Calculated properties

According to SevenNet-0 (machine-learned potential), Sc6Sn2S in P-3m1 has an elastic constant C44 of 10.71 GPa, a Poisson's ratio (Hill average) of 0.417, a longitudinal speed of sound in a polycrystal of 4.591 km/s, a transverse speed of sound in a polycrystal of 1.731 km/s and an elastic Debye temperature of 208.4 K.

At the MACE-MPA-0 (machine-learned potential) level, CaBiSbB2O7 in R3 shows an elastic constant C44 of 31.54 GPa, a Poisson's ratio (Hill average) of 0.409, a longitudinal speed of sound in a polycrystal of 4.622 km/s, a transverse speed of sound in a polycrystal of 1.811 km/s and an elastic Debye temperature of 259.9 K.

According to MACE-MPA-0 (machine-learned potential), La2PdHgSb2O2 in P-4m2 has an elastic constant C44 of 28.61 GPa, a Poisson's ratio (Hill average) of 0.329, a longitudinal speed of sound in a polycrystal of 3.707 km/s, a transverse speed of sound in a polycrystal of 1.872 km/s and an elastic Debye temperature of 223.6 K.

At the MACE-MPA-0 (machine-learned potential) level, Pt8Cu in I4/mmm shows an elastic constant C44 of 84.12 GPa, a Poisson's ratio (Hill average) of 0.380, a longitudinal speed of sound in a polycrystal of 4.074 km/s, a transverse speed of sound in a polycrystal of 1.792 km/s and an elastic Debye temperature of 242.7 K.

At the PET-OMAD-S+D3(BJ) (machine-learned potential) level, Cu2AlBSe4 in I-4 shows an elastic constant C44 of 46.34 GPa, a Poisson's ratio (Hill average) of 0.328, a longitudinal speed of sound in a polycrystal of 4.982 km/s, a transverse speed of sound in a polycrystal of 2.522 km/s and an elastic Debye temperature of 319.4 K.

According to PBEsol, In3GaN4 in I-42m has an elastic constant C44 of 93.19 GPa, a Poisson's ratio (Hill average) of 0.313, a Vickers hardness (empirical estimate) of 9.446 GPa, a longitudinal speed of sound in a polycrystal of 5.812 km/s, a transverse speed of sound in a polycrystal of 3.034 km/s and an elastic Debye temperature of 415.8 K.

According to PET-OMAD-S (machine-learned potential), In4Se3 in R-3m has an elastic constant C44 of 24.02 GPa, a Poisson's ratio (Hill average) of 0.345, a longitudinal speed of sound in a polycrystal of 3.330 km/s, a transverse speed of sound in a polycrystal of 1.621 km/s and an elastic Debye temperature of 184.7 K. Experiment gives In4Se3 (Pnnm) a Poisson's ratio of 0.25 (powder, ultrasonic sound velocities), a longitudinal speed of sound of 3.15 km/s (polycrystal, ultrasonic measurement), a transverse speed of sound of 1.81 km/s (polycrystal, ultrasonic measurement) and a Debye temperature of 198 K (from elastic constants, ultrasonic pulse-echo).

At the MACE-MPA-0 (machine-learned potential) level, CoCuBi3 in P63mc shows an elastic constant C44 of 27.16 GPa, a Poisson's ratio (Hill average) of 0.366, a longitudinal speed of sound in a polycrystal of 2.836 km/s, a transverse speed of sound in a polycrystal of 1.303 km/s and an elastic Debye temperature of 153.2 K.

At the PET-MAD-S 1.6 (machine-learned potential) level, Sc4C2SbAs in P-6m2 shows an elastic constant C44 of 72.17 GPa, a Poisson's ratio (Hill average) of 0.254, a longitudinal speed of sound in a polycrystal of 5.898 km/s, a transverse speed of sound in a polycrystal of 3.389 km/s and an elastic Debye temperature of 434.4 K.

At the EAM (force field) level, Ti5Co4Ag in P4/mmm (remark: doubtful: it relaxed to a cell whose proportions differ from the given one's by over 8%) shows an elastic constant C44 of 79.08 GPa, a Poisson's ratio (Hill average) of 0.360, a longitudinal speed of sound in a polycrystal of 5.291 km/s, a transverse speed of sound in a polycrystal of 2.473 km/s and an elastic Debye temperature of 336.8 K.

At the MACE-MPA-0 (machine-learned potential) level, VWTi2C4 in R-3m shows an elastic constant C44 of 225.2 GPa, a Poisson's ratio (Hill average) of 0.253, a longitudinal speed of sound in a polycrystal of 8.414 km/s, a transverse speed of sound in a polycrystal of 4.841 km/s and an elastic Debye temperature of 747.0 K.

According to MACE-MPA-0 (machine-learned potential), NbOF2 in P4/mmm has an elastic constant C44 of 25.13 GPa, a Poisson's ratio (Hill average) of 0.307, a longitudinal speed of sound in a polycrystal of 7.155 km/s, a transverse speed of sound in a polycrystal of 3.775 km/s and an elastic Debye temperature of 486.0 K.